Hf2Nb2CN2 (Imm2) was studied in SG4, where its average DOS within approximately ±0.2 eV of the Fermi level equals 0.388 states/eV per atom.
ordered YGa$_{0.5}$Al$_{0.5}$ (#123) was studied in DFT-HSE06, where its average DOS within approximately ±0.2 eV of the Fermi level equals 0.319 states/eV per atom and its average Fermi velocity equals 5.957 10⁵ m/s.
HfTeSe (#12) (4 GPa) was studied in HSE06+D3(BJ), where its average DOS within approximately ±0.2 eV of the Fermi level equals 0.095 states/eV per atom.
As measured, Mn3Sn (P63/mmc) has an ordered moment of 3 μB (hexagonal, AB-stacked breathing kagome, for Mn, neutron diffraction). Within v2-sregTM, hexagonal Mn$_3$Sn is found to have an average DOS within approximately ±0.2 eV of the Fermi level of 0.815 states/eV per atom, a degree of spin polarisation around E$_F$ of -30.33 % and a largest single-site spin moment (m$_{max}$) of 3.405 μ_B.
Within rMS-RPBEl, CdRhNiSn (#216) is found to have an average DOS within approximately ±0.2 eV of the Fermi level of 0.671 states/eV per atom and an average Fermi velocity of 5.067 10⁵ m/s.
Experiment gives unstrained Al (Fm-3m) a plasma energy of 15 eV, a plasma energy of 12.5 eV (Drude fit to optical data) and a product of resistivity and mean free path of 7.6 10⁻¹⁶ Ω m² (single crystal, by Fuchs' model, residual resistivity against thickness). Within LAK, Al (Fm-3m) (-2.4% uniaxial strain along [111]) is found to have an average DOS within approximately ±0.2 eV of the Fermi level of 0.332 states/eV per atom, an average Fermi velocity of 15.67 10⁵ m/s, a Drude plasma energy ħω_p averaged over directions of 12.38 eV, an ω$_p$ (basal plane) of 12.54 eV, a bare c-axis plasma frequency ω$_p$,c of 12.05 eV and a product of resistivity and electron mean free path, averaged over directions of 5.478 10⁻¹⁶ Ω m².
Within TPSS, TiCo2ZnGe2 (P-3m1) is found to have an average DOS within approximately ±0.2 eV of the Fermi level of 0.705 states/eV per atom.
Within HSEsol, Hf$_2$Mn$_3$Ir (#166) ((11$\bar{2}$0)-plane biaxial strain: -2%) (remark: not the ground state) is found to have an average DOS within approximately ±0.2 eV of the Fermi level of 0.337 states/eV per atom, a degree of spin polarisation around E$_F$ of 15.27 %, a largest single-site spin moment (m$_{max}$) of 3.614 μ_B, a ΔE vs. the undeformed cell of 13.53 meV/atom and an average of the two in-plane principal stresses (tension taken as positive) of -6.867 GPa.
Within DFT-HSE06, HfTi$_2$VN$_4$ (#156) is found to have an average DOS within approximately ±0.2 eV of the Fermi level of 0.329 states/eV per atom.
Within DFT (LDA), NiCuTe (#216) (20 GPa) is found to have an average DOS within approximately ±0.2 eV of the Fermi level of 0.394 states/eV per atom and an average Fermi velocity of 7.583 10⁵ m/s.
Within TM, Hf$_2$RhAu$_3$ (#99) is found to have an average DOS within approximately ±0.2 eV of the Fermi level of 0.466 states/eV per atom.
β-MoB (#63) was studied in HISS, where its average DOS within approximately ±0.2 eV of the Fermi level equals 0.328 states/eV per atom and its average Fermi velocity equals 7.321 10⁵ m/s.
Ag3Bi (Pmmn) (on the lattice of Ag3Sb) was studied in DFT-PBEsol, where its average DOS within approximately ±0.2 eV of the Fermi level equals 0.282 states/eV per atom.
Ti$_4$AlN$_2$S (#187) (at the lattice parameters of Ti$_4$AlC$_2$S) was studied in rSCAN, where its average DOS within approximately ±0.2 eV of the Fermi level equals 0.526 states/eV per atom.
Within DFT (LDA), Ti$_3$Te$_2$ (#139) is found to have an average DOS within approximately ±0.2 eV of the Fermi level of 0.833 states/eV per atom.
Within WC, Ta2Si (I4/mcm) (+2.4% biaxial strain in the (110) plane) is found to have an average DOS within approximately ±0.2 eV of the Fermi level of 0.571 states/eV per atom.
TaNbGe (Fmmm) (+2% uniaxial strain along [001], other dimensions held) was studied in r2SCAN+D3(BJ)+SOC, where its average DOS within approximately ±0.2 eV of the Fermi level equals 0.583 states/eV per atom, its ΔE vs. the undeformed cell equals 7.284 meV/atom and its uniaxial normal stress (compression negative) equals 6.779 GPa.
Within DFT-r2SCAN, VTiB$_2$ (#38) (10 GPa) is found to have an average DOS within approximately ±0.2 eV of the Fermi level of 0.424 states/eV per atom and an average Fermi velocity of 4.022 10⁵ m/s.
Within DFT (LDA), MnWB$_4$ (#71) is found to have an average DOS within approximately ±0.2 eV of the Fermi level of 0.527 states/eV per atom, a degree of spin polarisation around E$_F$ of 10.03 % and a largest single-site spin moment (m$_{max}$) of 1.872 μ_B.
ScTiCo$_4$Al$_2$ (#123) was studied in BLYP, where its average DOS within approximately ±0.2 eV of the Fermi level equals 0.565 states/eV per atom, its degree of spin polarisation around E$_F$ equals 64.31 % and its largest single-site spin moment (m$_{max}$) equals 0.307 μ_B.
In the lab, VPt3 (phase not stated) shows an ordered moment of 1 μB (for V, 1.7 K, atomically ordered). Within vdW-DF-cx, L12 VPt$_3$ is found to have an average DOS within approximately ±0.2 eV of the Fermi level of 1.087 states/eV per atom, an average Fermi velocity of 2.468 10⁵ m/s, a degree of spin polarisation around E$_F$ of 74.17 % and a largest single-site spin moment (m$_{max}$) of 1.393 μ_B.
Y$_2$Cu$_6$B (#225) was studied in DFT-r2SCAN, where its average DOS within approximately ±0.2 eV of the Fermi level equals 0.659 states/eV per atom.
Within rVV10, Zr2SSeTe2 (P3m1) (under 0.5 GPa pressure) is found to have an average DOS within approximately ±0.2 eV of the Fermi level of 0.244 states/eV per atom.
Within r2SCAN+D3(BJ), NaRhF6 (R-3, No. 148) (-0.8% biaxial strain parallel to (0001)) is found to have an average DOS within approximately ±0.2 eV of the Fermi level of 0.679 states/eV per atom, a degree of spin polarisation around E$_F$ of -100 %, a largest single-site spin moment (m$_{max}$) of 1.097 μ_B, a ΔE vs. the undeformed cell of 0.086 meV/atom and an average of the two in-plane principal stresses (tension taken as positive) of -0.216 GPa.